DFT results

CaCl2-type CaBr₂ (space group Pnnm, #58) by AFQMC on cohesion (with the RPA's size correction) -> AFQMC atomization energy per atom 3.91 eV atom⁻¹, ratio of the correlation contribution to the total cohesive energy 23 % [expt.: cohesive energy 259.9 kcal/mol]
orthorhombic Ba₃V₄O₁₂ (space group Cmm2, #35) by r2SCANh -> net magnetization 0.00 Bohr magnetons per atom
tetragonal KFe₂F₇ (space group I4/mmm, #139) by r2SCAN+U -> cell volume per atom 12.1 Å³ per atom
K3UO2F5 (space group I41/a) by r2SCAN meta-GGA -> cell volume per atom 17.1 Å³ per atom [expt.: volume 17.32 Å³/atom (diffraction)]
tetragonal NiCr₂O₄ (space group I4₁md, #109), element: Ni by PBEsol+U+V (U and V by linear response) -> largest magnetic moment on any atom calculated with PBEsol+U+V 2.47 μ_B
tetragonal KBa₄PbGe₂ (space group I4/mcm, #140) by r2SCAN meta-GGA -> formation energy from the elements -0.61 eV atom⁻¹
V3Rh5 (space group Amm2) by r2SCAN meta-GGA -> formation energy from the elements -0.41 eV atom⁻¹
TiFe4Si3 (space group P4/mmm) by r2SCAN meta-GGA -> density 6.90 g/cc, ΔE vs. competing phases -11 meV per atom, atomization energy per atom 5.08 eV atom⁻¹
LuScO3 (space group Pnma) by r2SCAN meta-GGA -> net magnetization 0.00 Bohr magnetons per atom
V2RuB2 (space group P4/mbm) by r2SCAN meta-GGA -> maximum local moment m_max 0.25 μ_B, saturation magnetization 0.16 T, absolute spin polarisation at the Fermi level 5 %, energy gain of the FM state over the most stable alternative spin configuration 1 meV per magnetic atom
TiFe (space group Cmmm) by GGA-PBE -> net magnetization 0.14 Bohr magnetons per atom
monoclinic Os₃As₄Te₂ (space group P2₁/c, #14) by HSE06 hybrid DFT -> theoretical energy gap 1.81 eV
rhombohedral Ba₂MnReO₆ (space group R-3m, #166) by r2SCAN+U -> density 7.28 g/cc, ΔE vs. competing phases 80 meV per atom, DOS at EF 0.28 per eV per atom
KAlTiO4 (space group P31c) by HSE06 hybrid DFT -> net magnetization 0.00 Bohr magnetons per atom
4M-YSeF by r2SCANh -> formation energy from the elements -3.26 eV atom⁻¹
tetragonal Be₃P₂ (space group P4₂/nmc, #137) by r2SCAN+rVV10 -> formation energy from the elements -0.33 eV atom⁻¹
orthorhombic MnFe₅As₃ (space group Amm2, #38) by GGA-PBE -> theoretical energy gap 0.00 eV
monoclinic KMoS₂ (space group P2/c, #13) by r2SCAN meta-GGA -> cell volume per atom 21.4 Å³ per atom
hexagonal CuB₉N₉I (space group P-6, #174) by r2SCAN meta-GGA -> net magnetization 0.00 Bohr magnetons per atom
hexagonal GdAgGe (space group P6₃mc, #186) by r2SCAN meta-GGA -> formation energy from the elements -0.64 eV atom⁻¹
KNaLi2O2 (space group P4/nmm) by r2SCAN meta-GGA -> cell volume per atom 11.6 Å³ per atom
LuYO3 (space group R3c) by r2SCAN meta-GGA -> density 7.38 g/cc, ΔE vs. competing phases 45 meV per atom, atomization energy per atom 7.22 eV atom⁻¹
RbLi2Br3 (space group Cc) by r2SCAN+rVV10 -> theoretical energy gap 4.90 eV
tetragonal MnV₂O₆ (space group I4₁22, #98) by GGA-PBE -> net magnetization 0.00 Bohr magnetons per atom
rhombohedral LiBa₄B₃N₆ (space group R3m, #160) by HSE06 hybrid DFT -> theoretical energy gap 3.23 eV
orthorhombic BeMnO₂ (space group Pna2₁, #33) by HSE06 hybrid DFT -> theoretical energy gap 3.81 eV
hexagonal Cs₂Ni₃Sn₅Bi₂ (space group P6/mmm, #191) by r2SCAN meta-GGA -> cell volume per atom 31.6 Å³ per atom
tetragonal Cs₂Cu₂TiS₄ (space group P4₂/mcm, #132) by HSEsol -> formation energy from the elements -1.24 eV atom⁻¹
trigonal InZr₂F₉ (space group P321, #150) by GGA-PBE -> theoretical energy gap 4.11 eV
tetragonal Ag₂Cu₂O₃ (space group I4₁/amd, #141) by r2SCAN meta-GGA -> density 7.03 g/cc, ΔE vs. competing phases 4 meV per atom, atomization energy per atom 3.66 eV atom⁻¹
hexagonal HfO₂ (space group P6₃/mmc, #194) by HSE06 hybrid DFT -> theoretical Eg^dir 6.61 eV [expt.: HfO2 (monoclinic, P21/c): smallest direct gap 5.61 eV (powder, 300 K, diffuse reflectance)]
tetragonal Ag₅(AsO₄)₂ (space group P-4, #81) by r2SCAN meta-GGA -> net magnetization 0.06 Bohr magnetons per atom